DFT results

Zr4Hg2C3 in P-3m1; r²SCAN; bulk modulus: 141 GPa
Sc4C3 in #166; r²SCAN+rVV10; bulk modulus: 111 GPa [lab value: Sc4C3 (I-43d): bulk modulus 157 GPa]
YAl3C3 in #160; r²SCAN; bulk modulus: 163 GPa
Sc5Se4S in I4/m; r²SCAN; bulk modulus: 86 GPa
CsZr4N5 in #166; r²SCAN; bulk modulus: 162 GPa
Ti4O in #47; r²SCAN; bulk modulus: 145 GPa
LiLa4Au2As8 in P1; r²SCAN; bulk modulus: 70 GPa
BeZnAl2As2Te2 in #113; r²SCAN; bulk modulus: 63 GPa
RhPt6Ge in #225; r²SCAN; bulk modulus: 252 GPa
LiAg2SbSeS3 in Cm; r²SCAN+rVV10; bulk modulus: 43 GPa
Nd3CuO6 in P2/m; r²SCAN; bulk modulus: 139 GPa
Mg2ZrV2O6 in #62; r²SCAN+U; bulk modulus: 154 GPa
BaCu2Si in #59; r²SCAN; bulk modulus: 62 GPa
Y2NiAg2 in #139; r²SCAN; bulk modulus: 85 GPa
gamma-CuI in #216; r²SCAN; bulk modulus: 44 GPa [lab value: bulk modulus 36.6 GPa (powder, high-pressure neutron diffraction)]
LuSn2NbO6 in #146; r²SCAN; bulk modulus: 29 GPa